{"formula": "PtPb4", "sg": "Ccce, No. 68", "xc": "optB88-vdW", "DOS within ~0.2 eV of EF [states/eV per atom]": 0.413}
{"formula": "SrGa2P2", "sg": "P63/mmc, No. 194", "case": "using the CaGa2P2 cell parameters", "xc": "PET-OMAD-S (machine-learned potential)", "elastic stiffness constant C44 [GPa]": 51.70, "Voigt-Reuss-Hill Poisson ratio ν_VRH": 0.245, "longitudinal wave velocity of the polycrystalline aggregate [km s⁻¹]": 5.580, "polycrystalline shear wave velocity [km s⁻¹]": 3.241, "Debye temperature (elastic) [K]": 391.0}
{"formula": "LaCN2Cl", "sg": "P21/m, No. 11", "case": "(001) biaxial strain, ε = +3%", "xc": "optB88-vdW", "electron effective mass m* [m0]": 3.04}
{"formula": "Ti4VCN4", "sg": "R3m", "case": "-0.5% uniaxial strain along [0001]", "xc": "GFN1-xTB (tight binding)", "volume [Å³/atom]": 8.8}
{"formula": "HfNbTi2O8", "sg": "Cm, No. 8", "case": "(100) biaxial strain, ε = +1.6%", "xc": "GGA-PBEsol", "calculated energy band gap [eV]": 0.00}
{"formula": "Pb3ZrTi2O9", "sg": "P4mm", "xc": "GGA-PBE", "cell parameter a [Å]": 3.916, "D_calc [g/cm3]": 7.299, "avg. NN distance rNN [Å]": 2.034}
{"formula": "zinc blende ZnO", "case": "uniaxial [111] strain of +1.5%", "xc": "RPBE", "E(ε) − E(0) [meV per atom]": 1.716, "longitudinal stress in uniaxial tension (+) or compression (−) [GPa]": 2.908}
{"formula": "Zn2InAl3O8", "sg": "Cm", "case": "+2% uniaxial strain along [100], other dimensions held", "xc": "GGA-PBE", "E(ε) − E(0) [meV per atom]": 3.694, "longitudinal stress in uniaxial tension (+) or compression (−) [GPa]": 5.782}
{"formula": "AgAu3O8", "sg": "Amm2, No. 38", "xc": "r2SCAN+rVV10", "remark": "doubtful: the gap is so narrow that the bands may be crossed or inverted", "calculated minimum direct band gap [eV]": 0.273}
{"formula": "magnesium wolframate (MgWO4)", "sg": "Cmcm, No. 63", "experiment": "MgWO4 (P2/c): density = 6.89 g/cm³", "xc": "GGA-PBEsol", "D_calc [g/cm3]": 5.683, "avg. NN distance rNN [Å]": 1.828, "cell parameter a [Å]": 5.772, "unit-cell edge length b [Å]": 8.643, "c-axis lattice parameter [Å]": 6.376, "average W-site bond length (4 nearest neighbors) [Å]": 1.792}
{"formula": "MgZn3S4", "sg": "Pm, No. 6", "case": "uniaxial [010] strain of -1.2%", "experiment": "Zn0.75Mg0.25S (alloy, P63mc): band gap = 3.95 eV (film, 300 K, optical transmission)", "xc": "PBE+D4", "calculated energy band gap [eV]": 2.41}
{"formula": "beta-indium(II) selenide", "xc": "PET-OMat-S+D3(BJ) (machine-learned potential)", "volume [Å³/atom]": 29.5}
{"formula": "CoAg2Cu", "sg": "P2/m, No. 10", "case": "using the CoNi2Cu cell parameters", "xc": "GGA-PBEsol", "total magnetic moment per atom [μB/atom]": 0.28}
{"formula": "HfTaNb2C4", "sg": "Cmmm, No. 65", "case": "pressurized to 4.5 GPa", "xc": "MACE-MPA-0 (machine-learned potential)", "volume [Å³/atom]": 11.4}
{"formula": "Ni6AuCu2Sn3", "sg": "Immm, No. 71", "case": "(100) biaxial strain, ε = -1%", "xc": "GGA-PBEsol", "volume [Å³/atom]": 13.2}
{"formula": "Co4Al3Si", "sg": "R3, No. 146", "case": "(0001) biaxial strain, ε = -0.8%", "xc": "GGA-PBEsol", "calculated energy band gap [eV]": 0.00}
{"formula": "RuPd2NiGe4", "sg": "Pm, No. 6", "xc": "r2SCAN+rVV10", "remark": "doubtful: it includes the strain energy of another functional's geometry", "ΔEf [eV/atom]": -0.35}
{"formula": "Cd3ZnF8", "case": "free-standing 2D crystal", "xc": "HSE06@PBE", "calculated minimum direct band gap [eV]": 6.236}
{"formula": "SrHfTe6", "case": "free-standing 2D crystal, +4% in-plane biaxial strain", "xc": "r²SCAN", "remark": "doubtful", "work function [eV]": 5.49}
{"formula": "Mg3GaAlO6", "sg": "R3m", "case": "+1.5% uniaxial strain along [0001], other dimensions held", "xc": "r²SCAN", "remark": "doubtful", "hole effective mass (harmonic mean over directions) [m0]": 2.904}
{"formula": "KBaZrNbO6", "sg": "F-43m", "case": "+1.6% biaxial strain in the (001) plane", "xc": "GGA-PBEsol", "remark": "doubtful", "hole effective mass (harmonic mean over directions) [m0]": 1.413}
{"formula": "La2ScTaO7", "sg": "Cmmm", "xc": "r²SCAN", "D_calc [g/cm3]": 6.518, "avg. NN distance rNN [Å]": 2.138, "cell parameter a [Å]": 7.404, "unit-cell edge length b [Å]": 10.93, "c-axis lattice parameter [Å]": 3.875, "average Sc-site bond length (8 nearest neighbors) [Å]": 2.454}
{"formula": "Tl2Ga2SeTe3", "sg": "Pma2, No. 28", "xc": "GGA-PBE", "D_calc [g/cm3]": 6.704, "avg. NN distance rNN [Å]": 2.814, "cell parameter a [Å]": 6.818, "unit-cell edge length b [Å]": 8.589, "c-axis lattice parameter [Å]": 8.543}
{"formula": "TaWTe4", "sg": "P-6m2, No. 187", "xc": "PW91", "DOS within ~0.2 eV of EF [states/eV per atom]": 0.491}